Simulation summary

PET-OMAD-S (machine-learned potential) run on NbTaC₂ in Pmm2 finished: mean atomic volume = 11.3 Å3/atom
PBEsol+D3(BJ) run on Zn₂PBr in P3m1 finished: mean atomic volume = 22.5 Å3/atom
GGA-PBE run on GeSiO₄ in F222 finished: mean atomic volume = 15.3 Å3/atom
GGA-PBE run on HfSiC₂ in P6₃mc finished: mean atomic volume = 13.3 Å3/atom
SevenNet-0 (machine-learned potential) run on monoclinic tricobalt tetraselenide finished: mean atomic volume = 16.3 Å3/atom; vs measured: volume = 16.40 Å³/atom (diffraction)
DFT-LDA run on Bi₂Pd₂RbCs₃As₂ in Amm2 finished: mean atomic volume = 33.8 Å3/atom
PET-OMat-S (machine-learned potential) run on TaTiN in Cmmm finished: mean atomic volume = 13.0 Å3/atom
GGA-PBE run on Sc2O3 in R-3c finished: mean atomic volume = 11.9 Å3/atom; vs measured: Sc2O3 (Ia-3): volume = 11.96 Å³/atom (diffraction)